Computed values

Task: estimate the DFT-PBEsol result for Co incorporated on the Ni sublattice (site 1 of 2) in BaNi4O8 in R-3m, #166 (25% Co doping).
Answer: unit-cell parameter a 5.620 angstrom, lattice parameter c 18.42 angstrom, doped-site bond distance d_avg, averaged over the 6 nearest neighbours 1.871 angstrom and per-atom volume change ΔV/V0 -2.045 %

Task: estimate the DFT-r2SCAN result for Sr substituting for Ba in BaMnCO3F2 in P63/m (1 in 6).
Answer: unit-cell parameter a 4.899 angstrom, lattice parameter c 9.756 angstrom, doped-site bond distance d_avg, averaged over the 12 nearest neighbours 2.835 angstrom and per-atom volume change ΔV/V0 -1.433 %

Task: estimate the DFT-r2SCAN result for Lu incorporated on the Sn sublattice in IrSn in P-3m1, #164 (substitution level 1/18).
Answer: unit-cell parameter a 3.993 angstrom, lattice parameter c 5.650 angstrom, doped-site bond distance d_avg, averaged over the 6 nearest neighbours 2.823 angstrom and per-atom volume change ΔV/V0 0.475 %

Q: What does DFT-r2SCAN give for Li incorporated on the Zn sublattice in a sheet of ZnMoO4 (substitution level 1/6)?
A: The unit-cell parameter a is 4.769 angstrom, the unit-cell parameter b is 4.816 angstrom, the thickness between the outermost atoms is 4.520 angstrom, the doped-site bond distance d_avg, averaged over the 4 nearest neighbours is 2.031 angstrom and the per-atom area change ΔA/A0 is 0.152 %.

Q: What does DFT-HSE06 give for In incorporated on the Sc sublattice in CsScS2 in P6_3/mmc, #194 (substitution level 1/8)?
A: The unit-cell parameter a is 3.890 angstrom, the lattice parameter c is 15.84 angstrom, the doped-site bond distance d_avg, averaged over the 6 nearest neighbours is 2.666 angstrom and the per-atom volume change ΔV/V0 is 0.640 %.

Task: estimate the DFT-r2SCAN result for Pb substituting for As in Ba2Pt6GeAs in R-3m (1 in 4).
Answer: unit-cell parameter a 6.791 angstrom, lattice parameter c 16.71 angstrom, doped-site bond distance d_avg, averaged over the 6 nearest neighbours 2.609 angstrom and per-atom volume change ΔV/V0 2.303 %

Q: What does DFT-HSE06 give for Se incorporated on the S sublattice (next to 4 Mg) in Mg2HgZnS4 in R3m, #160 (6.25% Se doping)?
A: The unit-cell parameter a is 4.016 angstrom, the lattice parameter c is 39.52 angstrom, the doped-site bond distance d_avg, averaged over the 4 nearest neighbours is 2.539 angstrom and the per-atom volume change ΔV/V0 is 0.949 %.

Task: estimate the DFT-HSE06 result for Sb incorporated on the Se sublattice (site 2 of 2) in Mg2SeTe in Cm, #8 (substitution level 1/12).
Answer: unit-cell parameter a 14.67 angstrom, unit-cell parameter b 4.429 angstrom, lattice parameter c 7.566 angstrom, doped-site bond distance d_avg, averaged over the 4 nearest neighbours 2.809 angstrom and per-atom volume change ΔV/V0 1.176 %

Q: What does DFT-r2SCAN give for Sb incorporated on the Sn sublattice (9-fold site) in Ca3Ni2Sn4 in C2/m, #12 (substitution level 1/16)?
A: The unit-cell parameter a is 11.18 angstrom, the unit-cell parameter b is 4.581 angstrom, the lattice parameter c is 8.668 angstrom, the average distance from the dopant site to its nearest neighbor is 2.536 angstrom and the per-atom volume change ΔV/V0 is -0.031 %.

Q: What does DFT-r2SCAN give for Sc4C2Bi in R-3m?
A: The unit-cell parameter a is 3.393 angstrom and the lattice parameter c is 39.15 angstrom.

Q: What does r²SCAN+D3(BJ) give for Se substituting for Te in Ga4TeS3 in Cm (1 in 4)?
A: The unit-cell parameter a is 16.21 angstrom, the unit-cell parameter b is 3.698 angstrom, the lattice parameter c is 6.376 angstrom, the doped-site bond distance d_avg, averaged over the 3 nearest neighbours is 2.426 angstrom and the per-atom volume change ΔV/V0 is -1.557 %.

Q: What does DFT-r2SCAN give for Hf incorporated on the Ga sublattice in wolframite-type GaTaO4 (12.5% Hf doping)?
A: The unit-cell parameter a is 4.629 angstrom, the unit-cell parameter b is 5.592 angstrom, the lattice parameter c is 5.007 angstrom, the doped-site bond distance d_avg, averaged over the 6 nearest neighbours is 2.072 angstrom and the per-atom volume change ΔV/V0 is 1.892 %.

Task: estimate the DFT-r2SCAN result for Ni incorporated on the Ru sublattice in V2MoRu in P4/mmm, #123 (substitution level 1/8).
Answer: unit-cell parameter a 4.265 angstrom, lattice parameter c 3.011 angstrom, doped-site bond distance d_avg, averaged over the 8 nearest neighbours 2.612 angstrom and per-atom volume change ΔV/V0 -0.544 %

Task: estimate the DFT-r2SCAN result for AgZnAsO4 in I-4, #82.
Answer: unit-cell parameter a 5.048 angstrom, lattice parameter c 8.003 angstrom, mass density 5.085 g/cc, average nearest-neighbor distance 1.829 angstrom and minimum atomic pair distance r_min 1.693 angstrom

Task: estimate the DFT-r2SCAN result for Cs2FeNiC6N6 in Fm-3m, #225.
Answer: unit-cell parameter a 10.21 angstrom

Q: What does DFT-PBEsol give for Mn substituting for Ru in Ba3SrRu2O9 in P-3m1 (1 in 6) (remark: doubtful)?
A: The unit-cell parameter a is 5.787 angstrom, the lattice parameter c is 7.359 angstrom, the doped-site bond distance d_avg, averaged over the 6 nearest neighbours is 1.942 angstrom and the per-atom volume change ΔV/V0 is 0.804 %.

Task: estimate the DFT-r2SCAN result for SrGe2 in Pnma, #62.
Answer: unit-cell parameter a 8.775 angstrom, unit-cell parameter b 6.592 angstrom and lattice parameter c 11.24 angstrom
In the lab, it shows a = 8.74, c = 11.24 Å (on the paper's own axes).

Task: estimate the r²SCAN+rVV10 result for Si substituting for Bi (site 2 of 3) in nevskite (BiSe) in P-3m1 (5.56% Si).
Answer: unit-cell parameter a 4.166 angstrom, lattice parameter c 23.63 angstrom, doped-site bond distance d_avg, averaged over the 6 nearest neighbours 2.834 angstrom and per-atom volume change ΔV/V0 -1.552 %

Q: What does DFT-r2SCAN give for In incorporated on the Ga sublattice (next to 2 Ga and 1 Zn) in Y3Zn2Ga4 in C2/m, #12 (substitution level 1/12)?
A: The unit-cell parameter a is 10.68 angstrom, the unit-cell parameter b is 4.346 angstrom, the lattice parameter c is 8.400 angstrom, the doped-site bond distance d_avg, averaged over the 3 nearest neighbours is 2.630 angstrom and the per-atom volume change ΔV/V0 is 1.485 %.

Q: What does DFT-r2SCAN give for Cd3Se2Te in Fdd2, #43?
A: The unit-cell parameter a is 8.875 angstrom, the unit-cell parameter b is 26.62 angstrom and the lattice parameter c is 12.54 angstrom.

Q: What does DFT-r2SCAN give for half-Heusler TaIrGe?
A: The unit-cell parameter a is 5.984 angstrom.
In the lab, TaIrGe (F-43m) shows a = 5.966 Å (cubic half-Heusler (LiAlSi-type), powder XRD).

Q: What does DFT-r2SCAN give for In3B2P2As3 in Cm?
A: The unit-cell parameter a is 20.72 angstrom, the unit-cell parameter b is 3.817 angstrom and the lattice parameter c is 5.386 angstrom.

Task: estimate the DFT-r2SCAN result for W3Mo3Pt2 in P4mm.
Answer: unit-cell parameter a 3.954 angstrom and lattice parameter c 7.928 angstrom

Task: estimate the DFT-HSE06 result for Hg incorporated on the Cd sublattice in MgCd3Zn2O6 in R3, #146 (substitution level 1/12).
Answer: unit-cell parameter a 5.887 angstrom, lattice parameter c 16.87 angstrom, doped-site bond distance d_avg, averaged over the 4 nearest neighbours 2.220 angstrom and per-atom volume change ΔV/V0 0.209 %

Q: What does DFT-r2SCAN give for Mn incorporated on the Ni sublattice in Mg2Ni3As in R-3m, #166 (substitution level 1/12)?
A: The unit-cell parameter a is 5.022 angstrom, the lattice parameter c is 11.26 angstrom, the doped-site bond distance d_avg, averaged over the 12 nearest neighbours is 2.678 angstrom and the per-atom volume change ΔV/V0 is 1.698 %.

Q: What does DFT-r2SCAN give for MgRh4ZnGa2 in P4/mmm, #123?
A: The unit-cell parameter a is 4.253 angstrom and the lattice parameter c is 6.013 angstrom.

Q: What does DFT-r2SCAN give for N incorporated on the O sublattice (site 2 of 4) in IrBi3O7 in Cmcm, #63 (substitution level 1/28)?
A: The unit-cell parameter a is 7.644 angstrom, the unit-cell parameter b is 10.84 angstrom, the lattice parameter c is 7.462 angstrom, the doped-site bond distance d_avg, averaged over the 2 nearest neighbours is 1.788 angstrom and the per-atom volume change ΔV/V0 is 0.470 %.

Task: estimate the DFT-r2SCAN result for InAl4PAs4 in Imm2.
Answer: unit-cell parameter a 4.040 angstrom, unit-cell parameter b 4.041 angstrom and lattice parameter c 28.66 angstrom

Q: What does DFT-PBEsol give for Er incorporated on the La sublattice in LaCuO3 in R-3c, #167 (substitution level 1/8)?
A: The unit-cell parameter a is 5.470 angstrom, the lattice parameter c is 12.95 angstrom, the doped-site bond distance d_avg, averaged over the 9 nearest neighbours is 2.526 angstrom and the per-atom volume change ΔV/V0 is -0.793 %.

Task: estimate the DFT-PBEsol result for GdNi4Ge in Cmmm.
Answer: unit-cell parameter a 4.989 angstrom, unit-cell parameter b 8.276 angstrom, lattice parameter c 3.961 angstrom, mass density 9.436 g/cc, average nearest-neighbor distance 2.471 angstrom and mean interatomic distance between germanium and its 8 nearest neighbouring atoms 2.413 angstrom

Task: estimate the DFT-PBEsol result for Gd3FeAlS7 in P6_3, #173.
Answer: unit-cell parameter a 9.379 angstrom and lattice parameter c 6.146 angstrom

Q: What does DFT-r2SCAN give for Hf incorporated on the Ti sublattice in TiTa4NbC6 in Pmm2, #25 (substitution level 1/4)?
A: The unit-cell parameter a is 3.151 angstrom, the unit-cell parameter b is 4.461 angstrom, the lattice parameter c is 9.452 angstrom, the doped-site bond distance d_avg, averaged over the 6 nearest neighbours is 2.256 angstrom and the per-atom volume change ΔV/V0 is 0.799 %.